First-principles data

According to DFT (PBEsol), Va_Se[0] in Ge3SSeTe (P3m1, no. 156) (24-atom cell) has an average outward breathing displacement of the defect's nearest neighbours of -0.219 Å and a maximum host-atom displacement Δr_max of 0.800 Å.
According to DFT (PBEsol), the (010) surface plane of ordered Ge0.5Sn0.5O2 (Cmmm, no. 65) (6.6 Å film) has a valence band maximum below the vacuum level of 7.7 eV.
According to DFT (r2SCAN), MgGeBr6 (R3, no. 146) (remark: doubtful: it includes the strain energy of another functional's geometry) has an E_form of -1.1 eV/atom.
At the PET-OMat-S (machine-learned potential) level, the (10-11) surface of W6Cr7 (R-3m) (12.4 Å film) shows a surface energy per unit area of 3.2 J/m2.
At the DFT (PBEsol) level, Va_Al[0] in AuGaAl (R-3m, no. 166) (24-atom cell) shows an electronic DOS in a window of about ±0.4 eV centered on the Fermi energy of 0.343 states/eV per atom.
According to DFT (PBEsol), zirconium silicate (I-4m2, no. 119) has a maximum zone-centre phonon frequency ω_max of the modelled cell of 1118 cm^-1.
According to PBE+rVV10L, Va_W[0] in TiWBSe (P-6m2, no. 187) (32-atom cell, from the pure elements) (remark: doubtful: it includes the strain energy of another functional's geometry) has a defect formation energy of 0.8 eV.
According to DFT (PBE), ordered Sn0.5Ge0.25Si0.25 (C2/m, no. 12) has a shortest distance between non-H atoms of 2.456 Å.
At the DFT (PBEsol) level, a neutral Na vacancy (site 2 of 2) in β-NaS (P63/mmc) (32-atom cell, S-rich) shows a defect formation energy of 0.6 eV.
At the DFT (PBE) level, Al substituting for In in Sc3InN4 (C2/m) (1 in 6) shows a lattice parameter along the a axis of 13.99 Å, a length of lattice vector b of 3.219 Å, a c-axis lattice parameter of 10.59 Å, a mean dopant–neighbour distance over the 6 closest atoms of 2.180 Å and a relative change in mean atomic volume of -1.494 %.
At the BLYP level, the (010) surface plane of M-yttrium tantalate (11.1 Å film) shows a CBM depth below vacuum of 3.1 eV.
According to DFT (PBE), Sn_Si (next to 2 Pd, 4 Pt and 2 Si) in PtPdSi2 (Pmc21, no. 26) (under +2.4% of biaxial strain in the (010) plane (on the ordered crystal's own axes), 25% Sn) has a lattice parameter along the a axis of 3.642 Å, a length of lattice vector b of 6.303 Å, a c-axis lattice parameter of 5.759 Å, a mean dopant–neighbour distance over the 8 closest atoms of 2.808 Å and a relative change in mean atomic volume of 6.041 %.
According to DFT (PBEsol), the (010) surface of W3GeSi5 (Fmm2) (6.8 Å film) has a surface energy per unit area of 2.6 J/m2.
At the DFT (PBE) level, ZnWO4 (P2/c) shows a V/N of 11 Å3/atom. When ZnWO4 (P2/c) is measured, the volume is 11.07 Å³/atom (293 K, diffraction).
According to DFT (r2SCAN), AgCuIn4 (I422) has an electronic DOS in a window of about ±0.2 eV centered on the Fermi energy of 0.371 states/eV per atom.
At the DFT (PBEsol) level, Mn9Cu3C2N (P-3m1, no. 164) shows an electronic DOS in a window of about ±0.4 eV centered on the Fermi energy of 0.954 states/eV per atom, a degree of spin polarisation around E_F of -8.27 %, a largest single-site spin moment (m_max) of 1.859 μ_B and an energy of mixing ΔE_mix (reference states: Mn3CuN and Mn3CuC, both in space group Pm-3m) of -4.856 meV per atom.